DFT results

compound	symmetry	system	theory	volume [Å³ per atom]	observed
B19 VPt	-	+1.2% uniaxial strain parallel to [100]	MACE-MPA-0 (machine-learned potential)	14	unstrained VPt (P4/mmm): volume = 14.08 Å³/atom (diffraction)
Fr2 I3 K1	No. 164	ordering with P3m1 symmetry, 33% of pairs unlike	DFT (r2SCAN)	56	-
C₅H₆IN₃O₂	No. 19	-	rVV10	12	volume = 12.28 Å³/atom (173 K, diffraction)
Ni2 Np1 Pb2	No. 139	-	PET-OMat-S (machine-learned potential)	22	-
CuCdZn5O7	R3m	-	MACE-MPA-0 (machine-learned potential)	13	-
WIr4Ag3	I4/mmm	-	DFT (r2SCAN)	15	-
C₂₀H₁₈	No. 5	under 1.5 GPa pressure	r²SCAN+D3(BJ)	8	C20H18 (C2) at ambient pressure: volume = 9.16 Å³/atom (130 K, diffraction)
Ga1 In7 P5 Sb3	No. 160	+0.75% equibiaxial strain in (0001)	DFT (PBEsol)	28	-
As1 Cu1 Hf1 Si1	No. 129	-	MACE-MPA-0 (machine-learned potential)	16	-
Ge2 Ni1 Ru1 Sr1	No. 119	+1.6% equibiaxial strain in (100)	DFT (PBEsol)	18	-
Ir1 Ni1 Pd4	No. 38	+1.5% equibiaxial strain in (001)	DFT (PBEsol)	14	-
Li6TeO6	R-3	-	PET-MAD-S 1.6 (machine-learned potential)	10	volume = 9.69 Å³/atom (diffraction)
vacancy-ordered double perovskite Rb₂SeBr₆	No. 225	under 8 GPa pressure	PET-OMAD-S (machine-learned potential)	25	-
C12H10N2Te2	P1	at 4.5 GPa	DFT-LDA	9	-
Al1 Cs1 Se2	No. 15	-	DFT (PBEsol)	33	-
WC-type ZrTe	-	+3% uniaxial strain parallel to [1-100]	DFT (PBEsol)	24	unstrained ZrTe (P-6m2): volume = 23.63 Å³/atom (diffraction)
AgI4	C2/m	-	r²SCAN+D3(BJ)	42	-
Ni1 Pt2 Si1	No. 69	-	DFT (PBEsol)	13	-
MnPd2In	Fm-3m	-	DFT-LDA	15	-
Au7 Pt1	No. 139	-	EAM (force field)	17	-
K4 Nb1 O12 Ta3	No. 229	+1% equibiaxial strain in (111)	MACE-MPA-0 (machine-learned potential)	13	-
cubic double perovskite Ba₂UZnO₆	-	+3% equibiaxial strain in (001)	r²SCAN+rVV10	15	-
Fe5 Mn2 Pt3	No. 10	-	MACE-MPA-0 (machine-learned potential)	13	-
C2 In1 V5	No. 71	-	hybrid DFT (HSE06)	12	-
β1-Cu3Al	Fm-3m	+1.5% biaxial strain in the (110) plane	WC	12	-
La1 O6 Sc1 W1	No. 149	-	DFT (PBEsol)	14	-
F2 Fe1 S6	No. 2	spins antiparallel between neighbouring (100) planes	r²SCAN+rVV10	18	-
Al2 C1 In1	No. 194	under 2 GPa pressure	r²SCAN+rVV10	14	-
Ca1 Hf1 S3	No. 148	-	MACE-MPA-0 (machine-learned potential)	24	-
Hg1 Se1 Sn4 Te4	No. 107	-	HSEsol	29	-
Cu1 Ga2 Te4	No. 40	-	DFT (PBEsol)	28	-
Pd8 W1	No. 139	-	GFN1-xTB (tight binding)	16	-